hybrid DFT (HSE06) run on Cd2ZnTe3 [P3m1] finished: lowest q = 0 optical phonon frequency ν_opt (minus sign if imaginary) = 29.21 cm-1
DFT (r2SCAN) run on Br2CuF2K2 [C2/m] (remark: doubtful) finished: directionally averaged hole effective mass (harmonic mean) = 1.526 m0
r2SCAN+rVV10 run on Ca3O8Zn5 [P3m1] finished: m_e* = 0.30 m0
hybrid DFT (HSE06) run on CuHfSc2 [P4/mmm], uniaxially strained by +1% along [001] finished: density of states N(E) averaged over approximately E_F ± 0.2 eV = 0.906 states/eV per atom, average v_F = 3.043 10⁵ m/s, total energy per atom referenced to zero strain = 0.782 meV/atom, uniaxial normal stress (compression negative) = 1.041 GPa
PBEsol+DMFT run on Cs2FI3V [Immm] finished: max. long-lived d moment (PM state) = 2.994 μ_B, maximum instantaneous local moment of a d shell = 3.041 μ_B
DFT (r2SCAN) run on H4K3Pd2Rb [Amm2] finished: static relative permittivity = 9.0
DFT (r2SCAN) run on LaTe2Tl [R3m] finished: lowest q = 0 optical phonon frequency ν_opt (minus sign if imaginary) = 39.21 cm-1, average κ_L at 300 K = 0.592 W m⁻¹ K⁻¹, κ_L perpendicular to c at 300 K = 0.692 W m⁻¹ K⁻¹, c-axis component of the lattice thermal conductivity tensor at 300 K = 0.393 W m⁻¹ K⁻¹, isotopically pure lattice thermal conductivity κ_pure at 300 K, averaged over x, y and z = 0.593 W m⁻¹ K⁻¹
DFT (r2SCAN) run on Cl6CsIrRb2 [I4/m] finished: average ε_∞ = 2.792, polarization-averaged long-wavelength refractive index = 1.671, n_e − n_o = 0.011
r2SCAN+D3(BJ) run on Cl5Cs2GeI [I4mm] finished: directionally averaged hole effective mass (harmonic mean) = 1.081 m0
DFT (PBEsol) run on ZrAs2O6F2 [P-3m1] (remark: doubtful) finished: directionally averaged hole effective mass (harmonic mean) = 2.271 m0
Tersoff (force field) run on GaAs (gallium arsenide) [P42/mnm] finished: volume = 23.9 Å³ per atom [measured: GaAs (F-43m): volume = 22.59 Å³/atom (diffraction)]
hybrid DFT (HSE06) run on half-Heusler HfPdSn, (111) plane strained biaxially by +2.4% finished: calculated band gap = 0.33 eV
SevenNet-l3i5+D3(BJ) (machine-learned potential) run on LaGaO2S [P4mm] (remark: without LO-TO splitting) finished: top zone-centre optical mode = 453 cm-1
SCAN+rVV10 run on ordered TiSb0.5P0.5 [P63/mmc] finished: calculated band gap = 0.00 eV
DD-r2SCANH+SOC run on ordered Zn0.5Cd0.5Sb2 [Pc] finished: calculated band gap = 1.12 eV
HSEsol run on NiPdPt8 [P4/m], (001) plane strained biaxially by -0.8% finished: density of states N(E) averaged over approximately E_F ± 0.2 eV = 0.525 states/eV per atom, spin polarisation near the Fermi level = -30.12 %, highest spin magnetic moment among all atomic sites = 1.404 μ_B
DFT (r2SCAN) run on GaVO4 [I-4], at 2 GPa (remark: without LO-TO splitting) finished: top zone-centre optical mode = 940 cm-1
DFT (PBEsol) run on AuHf [P4/nmm], constrained to the TaAu lattice finished: lowest q = 0 optical phonon frequency ν_opt (minus sign if imaginary) = 72.87 cm-1
DFT (r2SCAN) run on NbVPt8 [Cmmm] finished: ρ = 18.58 g/cm^3, avg. NN distance r_NN = 2.736 Å, lattice parameter along the a axis = 3.893 Å, cell length b = 20.12 Å, unit cell dimension c = 3.890 Å, average Pt-site bond length (12 nearest neighbors) = 2.796 Å
optPBE-vdW run on PtS2SnTe2 [P3m1] (remark: without LO-TO splitting) finished: top zone-centre optical mode = 282 cm-1
revTPSS run on LuN4Zr3 [Cmmm] finished: density of states N(E) averaged over approximately E_F ± 0.2 eV = 0.265 states/eV per atom
DFT (r2SCAN) run on BiCa2OSbSr2 [I4mm], uniaxially strained by -1% along [001] (remark: doubtful) finished: average ε_∞ = 7.804, polarization-averaged long-wavelength refractive index = 2.793
hybrid DFT (HSE06) run on Mo2NTa [Cmmm] finished: enthalpy of formation = -0.26 eV atom⁻¹
HISS run on Ga2La2O2SSe3 [Pmc21] finished: calculated band gap = 3.12 eV
DFT (r2SCAN) run on InNiSi2Y [I-4m2] finished: density of states N(E) averaged over approximately E_F ± 0.2 eV = 0.392 states/eV per atom
DFT (r2SCAN) run on Ga2MgTi [P4/mmm], constrained to the MgZrGa2 lattice finished: electron-phonon resistivity at 300 K = 15.7 micro-ohm cm
MACE-MPA-0 (machine-learned potential) run on CLa3 [R-3m] finished: volume = 29.7 Å³ per atom
DFT (r2SCAN) run on Cu2ZnGeTe4 [I-4], -2% uniaxial strain along [100] (remark: without LO-TO splitting) finished: top zone-centre optical mode = 216 cm-1
TASK run on AsGaO3 [R3m] finished: directionally averaged hole effective mass (harmonic mean) = 1.652 m0
DFT (r2SCAN) run on Ba2Rh2Zn [R-3m], -2.4% equibiaxial strain in (0001), other strain components zero finished: avg. NN distance r_NN = 2.651 Å, shortest Rh–X distance (X in the first shell) = 2.551 Å, first-shell Rh bond distance (max.) = 2.801 Å
evGW0@r2SCAN run on O6Sc2SnZn [R3], uniaxially strained by -1% along [0001] finished: calculated min. direct gap = 5.382 eV
PBEsol+SOC run on ordered Hf0.5Ti0.5Ru [P4/mmm], constrained to the HfRu2In lattice finished: density of states N(E) averaged over approximately E_F ± 0.2 eV = 0.256 states/eV per atom